Computed values

[PBEsol] Sr2SnTiO6 [P4/mmm]: mean atomic volume = 12.6 Å^3/atom
[EAM (force field)] NiPtFe [P3m1]: mean atomic volume = 12.1 Å^3/atom
[PBE] WTa [Cmmm]: mean atomic volume = 17.0 Å^3/atom
[PBEsol] Sn₃AlZr₅ [P6₃/mcm]: mean atomic volume = 20.8 Å^3/atom; vs measured: volume 21.16 Å³/atom (diffraction)
[r2SCAN] In₃AlGaSb₅ [Cm]: mean atomic volume = 32.7 Å^3/atom
[PBE] GaAlIn₃ScY₂N₈ [Cm]: mean atomic volume = 12.5 Å^3/atom
[PET-MAD-S 1.6 (machine-learned potential)] W₂SiGe₃ [Amm2]: mean atomic volume = 14.6 Å^3/atom
[PBEsol] dhcp Al: mean atomic volume = 16.2 Å^3/atom; vs measured: Al (Fm-3m): volume 16.60 Å³/atom (diffraction)
[PBE+D3(BJ)] PtSnS₂Se₂ [C2/m]: mean atomic volume = 21.2 Å^3/atom
[PBE] Zn₄Te₃S [P4̄3m]: mean atomic volume = 26.7 Å^3/atom
[MACE-MPA-0 (machine-learned potential)] Hf₃Ge₂ [P4/mbm]: mean atomic volume = 18.7 Å^3/atom
[PET-OMAD-S (machine-learned potential)] FeB-type LaSi [Pnma]: mean atomic volume = 24.8 Å^3/atom; vs measured: volume 25.16 Å³/atom (diffraction)
[MACE-MPA-0 (machine-learned potential)] In₄CdZnS₈ [F4̄3m]: mean atomic volume = 22.8 Å^3/atom
[r2SCAN] SnPbSeS [C2]: mean atomic volume = 27.5 Å^3/atom
[PBE] SnSiO4 [P2]: mean atomic volume = 15.9 Å^3/atom
[PET-OMat-S (machine-learned potential)] Pt₄GeSi₃ [Pm]: mean atomic volume = 15.7 Å^3/atom
[PBE] NbTaLi₂S₆ [R3]: mean atomic volume = 19.5 Å^3/atom
[PBEsol] BIn₃Sb₂As₂ [Amm2]: mean atomic volume = 26.9 Å^3/atom
[PET-MAD-S 1.6 (machine-learned potential)] SiGe2N4 [Fd-3m]: mean atomic volume = 9.3 Å^3/atom
[MACE-MPA-0 (machine-learned potential)] MgCdZn2Si2O8 [C2/m]: mean atomic volume = 10.6 Å^3/atom
[PET-OMat-S (machine-learned potential)] ilmenite-type NiMnO₃ (remark: not the ground state): mean atomic volume = 9.9 Å^3/atom
[LDA] Ti₂ZrHfO₈ [C222]: mean atomic volume = 12.4 Å^3/atom
[PBEsol] CoNiSi4 [R-3m]: mean atomic volume = 12.7 Å^3/atom
[PBE+D3(BJ)] SnHfS₂Se₂ [Pm]: mean atomic volume = 23.9 Å^3/atom